Calculations on InAlCTe (space group R3m) with DFT-LDA (remark: doubtful: it includes the strain energy of another functional's geometry) yield a formation energy of 0.26 eV/atom.

With DFT (PBEsol), we obtain for the (11-20) Hf2P2S surface (space group No. 164) (slab thickness = 7.5 Å) a work function of 4.30 eV.

With DFT (PBE), we obtain for a neutral Ir vacancy in Lu2IrAgBi2 (space group R3m) (24-atom cell) a density of states within about 0.4 eV of the Fermi level of 0.216 states/eV per atom.

Calculations on the (110) rock salt NTi surface (space group No. 225) (slab thickness = 8.9 Å) with DFT-LDA yield a work function of 3.47 eV. Measurements on NTi (Fm-3m) find a work function of 3.74 eV (approximate value).

Calculations on the (010) Cu2NiPt surface (space group No. 8) (slab thickness = 4.0 Å) with BLYP (remark: doubtful) yield a spin polarisation near the Fermi level of -44.09 %.

Calculations on the (10-10) 3R-AgInO2 surface (slab thickness = 3.9 Å) with DFT (PBE) yield a surface energy of 1.24 J/m2.

With r2SCAN+rVV10, we obtain for brucite-type FeH2O2 a net magnetic moment of 0.80 μB/atom.

With rev-vdW-DF2, we obtain for a sheet of CuSe (space group No. 129) (layer count 2) a computed band gap of 0.00 eV.

With DFT-LDA, we obtain for ordered Ba0.5Ca0.5FCl (space group No. 99) a computed widest gap near the Fermi level of 4.762 eV and a computed gap between filled and empty levels of 4.762 eV.

With DFT (PBE), we obtain for LiCd5Ag6Sn4 (space group Fmm2) a volume of 21.4 Å³/atom.

With DFT (PBE), we obtain for TaNbP2 (space group Cm) (remark: doubtful: it includes the strain energy of another functional's geometry) a formation energy of -0.99 eV/atom.

With DFT (PBE), we obtain for a neutral Sn-on-Ge antisite (site 1 of 2) in SnGe2SiO8 (space group Cmm2) (24-atom cell) a mean outward shift of the defect site's first shell of neighbours of 0.094 Å and a largest shift of a host atom of 0.122 Å.

With DFT (PBEsol), we obtain for the (010) ordered GeS0.5Te0.5 surface (space group No. 8) (slab thickness = 8.0 Å) an electron affinity of 4.11 eV.

Calculations on the (110) B2 AlCo surface (space group No. 221) (slab thickness = 10.0 Å) with DFT (PBE) yield a work function of 4.86 eV.

With r2SCAN+D3(BJ), we obtain for antimony-site cadmium (Cd_Sb) in Br3Sb (space group No. 148) (1/8 substitution) a substitution energy of -0.10 eV.

Calculations on PdNiBi2 (space group P-3m1) with MACE-MPA-0 (machine-learned potential) (remark: without LO-TO splitting) yield a highest zone-center phonon frequency of 161 cm-1.

Calculations on the (10-10) wurtzite GaSb surface (space group No. 186) (slab thickness = 15.2 Å) with r2SCAN meta-GGA yield an ionization energy of 4.62 eV. Measurements on GaSb (F-43m) find an ionisation energy of 4.91 eV.

Calculations on CrSi2-type Ge2Ta with DFT (PBE) yield a density of states within about 0.2 eV of the Fermi level of 0.380 states/eV per atom.

Calculations on Al3Rh (space group No. 123) with DFT (PBEsol) yield a lattice constant a of 2.832 Å, a lattice constant c of 7.461 Å, a density of 5.101 g/cm³, a mean distance to the nearest neighbour of 2.636 Å and a shortest distance between two atoms of 2.571 Å.

Calculations on the (11-20) HfN2Ta surface (space group No. 187) (slab thickness = 7.5 Å) with DFT (PBE) (remark: doubtful: it includes the strain energy of another functional's geometry) yield a surface energy of 2.44 J/m2.

With DFT-LDA, we obtain for a neutral Ga vacancy (site 4 of 5) in InGa5As2Sb4 (space group P3m1) (36-atom cell, from the pure elements) (remark: doubtful) a formation energy of 2.01 eV.

Calculations on In3MgPt2 (space group No. 160) with DFT (PBEsol) yield a density of states within about 0.4 eV of the Fermi level of 0.378 states/eV per atom.

Calculations on the (001) bcc In surface (slab thickness = 7.6 Å) with DFT (PBE) yield a surface energy of 0.34 J/m2. In experiments on In (I4/mmm), the mean surface energy is 0.674 J/m² (high temperature, near melting point).

Calculations on a sheet of α-GaGeTe (layer count 2) with PBE+D3(BJ) yield an ionization energy of 4.66 eV.

Calculations on the (010) surface of HfZrO4 (space group Pc) (15.7 Å film) with HSE06@PBE yield a computed smallest direct gap of 5.654 eV.

Calculations on a sheet of rhombohedral graphite (C) (space group No. 166) (layer count 2) with r2SCAN+rVV10 (remark: doubtful) yield a work function of 4.32 eV. In the lab, C (graphene monolayer, P63/mmc) shows a work function of 4.4 eV (monolayer, UPS).

With DFT (PBE), we obtain for Br3Cl3Cs2PbSn (space group No. 6) a mean distance from Pb to its 6 nearest neighbours of 2.963 Å and a mean distance from Sn to its 6 nearest neighbours of 2.922 Å.

Calculations on a neutral mercury vacancy (V_Hg) in Ba2CuHgO4 (space group No. 123) (cell size N_atoms = 32) with DFT (PBEsol) yield a mean outward shift of the defect site's first shell of neighbours of 0.638 Å and a largest shift of a host atom of 0.638 Å.

Calculations on the (010) AsGa3PSb surface (space group No. 8) (slab thickness = 4.1 Å) with PBE+D3(BJ) yield an ionization energy of 5.19 eV.

With PET-OMat-S (machine-learned potential), we obtain for Pb6S5Se (space group C2/m) a bulk modulus of 49 GPa.

With DFT (PBEsol), we obtain for CdCoSb4 (space group No. 14) a density of states within about 0.4 eV of the Fermi level of 0.658 states/eV per atom.

With optB88-vdW, we obtain for a sheet of Sn4S7Se (space group Pm) (1 layer) (remark: doubtful: it includes the strain energy of another functional's geometry) a formation energy of -0.43 eV/atom.